N12 predicts that Ru4Co2PdNi (Amm2) has a near-Fermi-level density of states (DOS, window half-width ≈ 0.2 eV) of 1.401 states/eV per atom, a spin polarization near EF of -5.68 % and a maximum site-projected spin moment of 1.129 μ_B.
r²SCAN predicts that TiNbAl6 (Cmme, no. 67) (at 4 GPa) has a maximum first-shell Al–neighbour separation r_max of 2.854 Å and a relative volume change of -2.944 %.
PBEsol predicts that HgTe (P63/mmc, no. 194) (at 4 GPa) (remark: doubtful: two programs disagree under PBEsol) has a spectral reflectance at 589 nm of 42.54 % and an optical extinction coefficient at a wavelength of 589 nm of 1.326.
PET-OMat-S (machine-learned potential) predicts that CoNi6Sb (P4/mmm) (+0.5% biaxial strain in the (110) plane) has a V/N of 12.0 Å³ per atom.
PBEsol predicts that Pt4Si (P4/nmm) has an E_f of -0.45 eV atom⁻¹.
HSE06 predicts that GdCdAsO (P4/nmm, no. 129) (on the lattice of GdZnAsO) has a magnetic moment of 1.75 μ_B/atom.
PBEsol predicts that WMo4Al3 (I4/mcm, no. 140) has a V/N of 15.1 Å³ per atom.
PBEsol gives FeCo9Pd2 (P3m1, no. 156) a lowest zone-centre optic mode frequency (negative when imaginary) of 27.49 cm-1.
r2SCAN+D3(BJ) gives C6H5BrN2 (P-1, no. 2) a ρ_calc of 1.809 g cm⁻³, a mean NN distance of 1.183 Å, a unit cell dimension a of 6.460 Å, a b of 7.542 Å, a c of 8.186 Å and an average distance from the Br site to its first coordination shell of 2.088 Å.
LDA predicts that Ti6RuPd (Pm-3, no. 200) (remark: doubtful: the cell is unstable against strain in DFT) has an elastic constant C11 of 208.1 GPa, an elastic constant C12 of 155.3 GPa and an elastic constant C44 of -142.4 GPa.
PBEsol predicts that Cs2Eu2AsSb (P4mm) has an E_f of -0.80 eV atom⁻¹.
TM predicts that Al2SnSe (I-42d, no. 122) has a V/N of 26.3 Å³ per atom.
HSE06 gives B5P2BiSb2 (R3m, no. 160) (remark: doubtful: it includes the strain energy of another functional's geometry) an E_f of 0.28 eV atom⁻¹.
GW (G₀W₀@PBE) gives BaZr4O9 (Pmmn, no. 59) a computed minimum direct energy gap of 5.736 eV.
PBEsol gives Pd2CuAl (Fm-3m, no. 225) a V/N of 13.4 Å³ per atom.
PBEsol predicts that BaCdBiBr (P4/nmm) has an E_f of -1.14 eV atom⁻¹.
MACE-MPA-0 (machine-learned potential) gives Pd3S (Cmcm, no. 63) (-1% biaxial strain in the (010) plane) a V/N of 15.8 Å³ per atom.
PBEsol predicts that Ca2MgNi4Al3 (P-4m2) (+1.6% uniaxial strain along [001]) (remark: doubtful) has a near-Fermi-level density of states (DOS, window half-width ≈ 0.2 eV) of 0.611 states/eV per atom.
SCAN predicts that Sr4In3Al (Pmm2, no. 25) (+1.2% shear strain between [100] and [001]) has a computed VBM–CBM gap of 0.00 eV.
PET-MAD-S 1.6 (machine-learned potential) predicts that InAt (Fm-3m) has a V/N of 43.1 Å³ per atom.
r²SCAN gives CdSn3TeSe3 (Amm2, no. 38) an E_f of -0.41 eV atom⁻¹.
PBEsol gives Rh4CuAl5 (P4/mmm, no. 123) (+1.2% biaxial strain in the (001) plane) a V/N of 13.3 Å³ per atom.
GW (G₀W₀@HSE06) gives Li2HfF6 (P-31m) (at 6 GPa) a computed VBM–CBM gap of 12.73 eV.
SevenNet-l3i5+D3(BJ) (machine-learned potential) gives CaSbO3 (R-3, no. 148) (remark: without LO-TO splitting) a highest phonon wavenumber at q = 0 (without LO–TO splitting) of 633 cm-1.
When Kr (solid, Fm-3m) is measured, the electron mass is 0.5 m_e (from Wannier series of methyl iodide impurity, impurity absorption spectra). rVV10 gives Kr (Im-3m) a conduction-band effective mass of 0.43 mₑ.
As measured, PtGe (Pnma) has a volume of 16.14 Å³/atom (diffraction). r²SCAN gives PtGe (P63/mmc, no. 194) a V/N of 17.1 Å³ per atom.
HSE06 predicts that UCu2P2O10 (C2/m, no. 12) has a computed minimum direct energy gap of 4.015 eV and a maximum site-projected spin moment of 0.788 μ_B.
LAK gives SnC2N2S2 (P-1, no. 2) a conduction-band effective mass of 1.29 mₑ.
OFR2 gives NaLiVF6 (P312, no. 149) a magnetic moment of 0.11 μ_B/atom.
In experiments on Fe2PO5 (I41/amd), the volume is 11.08 Å³/atom (293 K, diffraction). rSCAN predicts that β-Fe2PO5 (remark: not the ground state) has a V/N of 11.1 Å³ per atom.
LDA gives BAlN2 (Pca21, no. 29) a conduction-band effective mass of 0.67 mₑ.
SevenNet-0 (machine-learned potential) gives YTaBi2O8 (Immm, no. 71) a V/N of 14.8 Å³ per atom.